Calculated properties

PET-OMat-S (machine-learned potential) gives Ga$_3$Al$_3$P$_2$As$_4$ (Cm) a VRH shear modulus G of 41.76 GPa, a Young's modulus (Voigt–Reuss–Hill average) of 104.0 GPa, a Poisson's ratio (Hill) of 0.244, a H$_V$ (empirical estimate) of 6.306 GPa, a speed of sound (longitudinal, polycrystalline) of 5.572 km/s and a transverse elastic wave velocity in the polycrystal of 3.240 km/s. MACE-MPA-0 (machine-learned potential) predicts that ordered Hf$_{0.25}$Zr$_{0.75}$S$_2$ (R$\bar{3}$m) has a VRH shear modulus G of 58.54 GPa, a Young's modulus (Voigt–Reuss–Hill average) of 142.6 GPa, a C11 of 270.7 GPa, a C12 of 48.69 GPa, a C13 of 7.74 GPa and a C33 of 139.8 GPa. PET-OMat-S (machine-learned potential) gives Ca$_2$SiN$_2$Cl$_2$ (C2/m) (at 2 GPa) a VRH shear modulus G of 21.08 GPa and a Young's modulus (Voigt–Reuss–Hill average) of 55.75 GPa. PET-OMat-S (machine-learned potential) predicts that PtAuAg2Zn4 (Pmmm) (remark: doubtful: it relaxed to a cell whose proportions differ from the given one's by over 8%) has a VRH shear modulus G of 25.05 GPa and a Young's modulus (Voigt–Reuss–Hill average) of 69.64 GPa. PET-MAD-S 1.6+D3(BJ) (machine-learned potential) predicts that HfSiSe (P4/nmm) has a VRH shear modulus G of 73.57 GPa, a Young's modulus (Voigt–Reuss–Hill average) of 177.7 GPa, a C11 of 227.9 GPa, a C12 of 71.13 GPa, a C13 of 72.38 GPa and a C33 of 100.5 GPa. EAM (force field) gives Ni$_2$Co$_3$Fe (P3m1) a VRH shear modulus G of 60.82 GPa, a Young's modulus (Voigt–Reuss–Hill average) of 162.4 GPa, a C11 of 256.4 GPa, a C12 of 151.9 GPa, a C13 of 91.08 GPa and a C33 of 296.5 GPa. PET-OMat-S (machine-learned potential) predicts that ordered GeSe$_{0.8}$Te$_{0.2}$ (C2/m) has a VRH shear modulus G of 31.41 GPa, a Young's modulus (Voigt–Reuss–Hill average) of 77.25 GPa, a Poisson's ratio (Hill) of 0.230, a speed of sound (longitudinal, polycrystalline) of 3.977 km/s, a transverse elastic wave velocity in the polycrystal of 2.356 km/s and an elastic-constant Debye temperature T$_D$ of 270.6 K. PET-MAD-S 1.6 (machine-learned potential) predicts that ordered Al$_{0.75}$In$_{0.25}$N (Pm$\bar{3}$m) has a VRH shear modulus G of 171.6 GPa, a Young's modulus (Voigt–Reuss–Hill average) of 420.4 GPa, a C11 of 391.6 GPa, a C12 of 185.9 GPa and a C44 of 241.8 GPa. PET-OMAD-S (machine-learned potential) gives Be2RuPt (P4/mmm) a VRH shear modulus G of 98.34 GPa, a Young's modulus (Voigt–Reuss–Hill average) of 256.2 GPa, a C11 of 339.2 GPa, a C12 of 168.1 GPa, a C13 of 143.6 GPa and a C33 of 356.8 GPa. PET-OMat-S (machine-learned potential) predicts that TaLi$_2$SbO$_6$ (R$\bar{3}$) has a VRH shear modulus G of 100.7 GPa, a Young's modulus (Voigt–Reuss–Hill average) of 245.1 GPa, a C11 of 258.5 GPa, a C12 of 48.59 GPa, a C13 of 104.7 GPa and a C33 of 277.3 GPa. PET-OMat-S (machine-learned potential) predicts that TiZrGeSi$_3$ (C2) has a VRH shear modulus G of 87.19 GPa and a Young's modulus (Voigt–Reuss–Hill average) of 210.8 GPa. MACE-MPA-0 (machine-learned potential) gives Mn$_2$LaNaO$_6$ (P4/mmm) (remark: not the ground state) a VRH shear modulus G of 78.15 GPa, a Young's modulus (Voigt–Reuss–Hill average) of 198.9 GPa, a C11 of 268.0 GPa, a C12 of 87.17 GPa, a C13 of 91.65 GPa and a C33 of 235.8 GPa. PET-MAD-S 1.6 (machine-learned potential) predicts that Al4PAs2Sb (Pm) has a VRH shear modulus G of 36.87 GPa, a Young's modulus (Voigt–Reuss–Hill average) of 92.92 GPa, a Poisson's ratio (Hill) of 0.260, a H$_V$ (empirical estimate) of 5.567 GPa, a speed of sound (longitudinal, polycrystalline) of 5.644 km/s and a transverse elastic wave velocity in the polycrystal of 3.213 km/s. rev-vdW-DF2 predicts that ordered W$_{0.5}$Mo$_{0.5}$Te$_2$ (P$\bar{6}$m2) has a VRH shear modulus G of 32.06 GPa, a Young's modulus (Voigt–Reuss–Hill average) of 76.00 GPa, a C11 of 129.6 GPa, a C12 of 28.65 GPa and a C13 of 11.86 GPa. SevenNet-0 (machine-learned potential) predicts that HfMo2Cr (P2/m) (remark: doubtful: it relaxed to a cell whose proportions differ from the given one's by over 8%) has a VRH shear modulus G of 24.91 GPa, a Young's modulus (Voigt–Reuss–Hill average) of 71.29 GPa, a Poisson's ratio (Hill) of 0.431, a speed of sound (longitudinal, polycrystalline) of 4.384 km/s, a transverse elastic wave velocity in the polycrystal of 1.528 km/s and an elastic-constant Debye temperature T$_D$ of 203.4 K. MACE-MPA-0 (machine-learned potential) gives TaNi3GeSi3 (Pm) (remark: doubtful: it relaxed to a cell whose proportions differ from the given one's by over 8%) a VRH shear modulus G of 47.80 GPa, a Young's modulus (Voigt–Reuss–Hill average) of 129.5 GPa, a Poisson's ratio (Hill) of 0.354, a speed of sound (longitudinal, polycrystalline) of 5.205 km/s, a transverse elastic wave velocity in the polycrystal of 2.474 km/s and an elastic-constant Debye temperature T$_D$ of 346.6 K. MACE-MPA-0 (machine-learned potential) predicts that ZnHg$_3$S$_2$Se$_2$ (Cm) has a VRH shear modulus G of 15.56 GPa, a Young's modulus (Voigt–Reuss–Hill average) of 42.02 GPa, a Poisson's ratio (Hill) of 0.351, a speed of sound (longitudinal, polycrystalline) of 3.154 km/s, a transverse elastic wave velocity in the polycrystal of 1.513 km/s and an elastic-constant Debye temperature T$_D$ of 168.5 K. PET-MAD-S 1.6+D3(BJ) (machine-learned potential) gives ordered WS$_{1.5}$Te$_{0.5}$ (P$\bar{3}$m1) (P3m1 atomic arrangement with 5% mixed pairs) a VRH shear modulus G of 32.37 GPa, a Young's modulus (Voigt–Reuss–Hill average) of 82.06 GPa, an ω$_{max}$(Γ) of the simulation cell of 424.7 cm^-1, an E − E(P3m1 order, 20% unlike pairs) of 6.205 meV/atom and a Poisson's ratio (Hill) of 0.267. PET-OMAD-S (machine-learned potential) predicts that GaInAsSb (P3m1) has a VRH shear modulus G of 21.32 GPa, a Young's modulus (Voigt–Reuss–Hill average) of 55.72 GPa, a C11 of 75.08 GPa, a C12 of 33.53 GPa, a C13 of 29.45 GPa and a C33 of 100.4 GPa. MACE-MPA-0+D3(BJ) (machine-learned potential) gives ordered Ga$_{0.5}$Al$_{0.5}$Sb (P3m1) a VRH shear modulus G of 25.93 GPa, a Young's modulus (Voigt–Reuss–Hill average) of 67.63 GPa, a C11 of 93.95 GPa, a C12 of 45.13 GPa, a C13 of 32.63 GPa and a C33 of 109.7 GPa. EAM (force field) predicts that L12 Ni$_3$Ti (Pm$\bar{3}$m) has a VRH shear modulus G of 60.05 GPa, a Young's modulus (Voigt–Reuss–Hill average) of 157.8 GPa, a C11 of 183.9 GPa, a C12 of 119.5 GPa, a C44 of 91.01 GPa and a Poisson's ratio (Hill) of 0.314. MACE-MPA-0 (machine-learned potential) predicts that SrBaNb2O6 (Fm-3m) has a VRH shear modulus G of 72.61 GPa, a Young's modulus (Voigt–Reuss–Hill average) of 189.6 GPa, a C11 of 308.6 GPa, a C12 of 89.49 GPa, a C44 of 54.83 GPa and a Poisson's ratio (Hill) of 0.306. MACE-MPA-0 (machine-learned potential) gives Sc$_2$LuLaO$_6$ (R3) a VRH shear modulus G of 57.00 GPa, a Young's modulus (Voigt–Reuss–Hill average) of 146.5 GPa, a C11 of 243.6 GPa, a C12 of 104.1 GPa, a C13 of 51.19 GPa and a C33 of 162.7 GPa. PET-OMat-S (machine-learned potential) predicts that Ta3Nb5N8 (P3m1) has a VRH shear modulus G of 215.3 GPa, a Young's modulus (Voigt–Reuss–Hill average) of 529.8 GPa, a C11 of 603.2 GPa, a C12 of 188.1 GPa, a C13 of 152.4 GPa and a C33 of 762.8 GPa. DFT-PBE gives LiI (Fm$\bar{3}$m) a VRH shear modulus G of 13.40 GPa, a Young's modulus (Voigt–Reuss–Hill average) of 32.68 GPa, a C11 of 34.81 GPa, a C12 of 11.67 GPa and a C44 of 14.78 GPa. When it is measured, the shear modulus is 10.89 GPa (rock salt, single crystal, 295 K, Hill average of single-crystal constants, ultrasonic pulse), the Young's modulus is 27.45 GPa (NaCl structure, polycrystal, 298 K, Voigt-Reuss-Hill average of single-crystal constants, from single-crystal elastic constants), the C11 is 28.5 GPa (300 K), the C12 is 14 GPa (single crystal, 298 K) and the C44 is 13.5 GPa (300 K). SevenNet-l3i5 (machine-learned potential) gives In$_2$Cu$_9$Au (P3m1) a VRH shear modulus G of 23.72 GPa, a Young's modulus (Voigt–Reuss–Hill average) of 66.27 GPa, a C11 of 131.1 GPa, a C12 of 104.5 GPa, a C13 of 80.78 GPa and a C33 of 170.8 GPa. MACE-MPA-0 (machine-learned potential) predicts that AlGa$_2$NAs$_2$ (P3m1) has a VRH shear modulus G of 33.15 GPa, a Young's modulus (Voigt–Reuss–Hill average) of 87.74 GPa, a C11 of 116.1 GPa, a C12 of 55.00 GPa, a C13 of 59.71 GPa and a C33 of 179.6 GPa. SevenNet-0 (machine-learned potential) gives LaH$_2$F (P6/mmm) a VRH shear modulus G of 22.17 GPa, a Young's modulus (Voigt–Reuss–Hill average) of 60.12 GPa, a C11 of 111.8 GPa, a C12 of 42.43 GPa, a C13 of 24.63 GPa and a C33 of 243.2 GPa. rigid-ion Morse (force field) gives MgCa$_3$O$_4$ (P4/mmm) a VRH shear modulus G of 70.15 GPa, a Young's modulus (Voigt–Reuss–Hill average) of 177.5 GPa, a C11 of 210.7 GPa, a C12 of 109.5 GPa, a C13 of 53.87 GPa and a C33 of 276.7 GPa. PET-MAD-S 1.6 (machine-learned potential) gives Al$_3$In$_3$N$_2$Sb$_4$ (P3m1) a VRH shear modulus G of 21.84 GPa, a Young's modulus (Voigt–Reuss–Hill average) of 58.31 GPa, a C11 of 85.09 GPa, a C12 of 44.19 GPa, a C13 of 38.71 GPa and a C33 of 121.8 GPa. DFT (LDA) gives zinc-blende InP (F-43m) a VRH shear modulus G of 33.91 GPa, a Young's modulus (Voigt–Reuss–Hill average) of 87.80 GPa, a C11 of 100.3 GPa, a C12 of 56.72 GPa and a C44 of 45.62 GPa. In the lab, it shows a shear modulus of 34 GPa, a Young's modulus of 92 GPa (zincblende, single crystal, 300 K, any direction within (111) plane, derived from measured elastic constants, ultrasound velocity), a C11 of 102.2 GPa (zinc-blende, single crystal, 298 K, average of three measurements, ultrasound velocity), a C12 of 56.1 GPa (298 K) and a C44 of 46 GPa. MACE-MPA-0+D3(BJ) (machine-learned potential) gives MgZnSe2 (R3m) a VRH shear modulus G of 20.39 GPa, a Young's modulus (Voigt–Reuss–Hill average) of 54.60 GPa, a C11 of 90.77 GPa, a C12 of 43.21 GPa, a C13 of 35.40 GPa and a C33 of 97.96 GPa.